ZrPd5Ga (space group P4/mmm), neutral Pd-on-Ga antisite, 28-atom cell | PBEsol | density of states within about 0.4 eV of the Fermi level 0.472 states/eV per atom
trigonal Ga₄Al₂P₃Sb₃ (space group P3m1), neutral gallium antisite on the aluminum site (next to 3 P and 1 Sb), 36-atom cell | B3LYP | computed widest gap near the Fermi level 0.499 eV | computed gap between filled and empty levels 0.499 eV
monoclinic YAg₇Al₅ (space group C2), neutral aluminum antisite on the silver site (next to 5 Ag, 5 Al and 2 Y), 26-atom cell, from the pure elements | HSE06 (remark: doubtful: it includes the strain energy of another functional's geometry) | defect formation energy 0.21 eV
tetragonal U₂Pd₂In (space group P4/mbm) | r2SCAN | density of states within about 0.2 eV of the Fermi level 1.185 states/eV per atom | spin polarisation near the Fermi level 48.20 % | largest spin moment on one atom 2.414 μB [expt.: ordered moment 1.4 μB (for U)]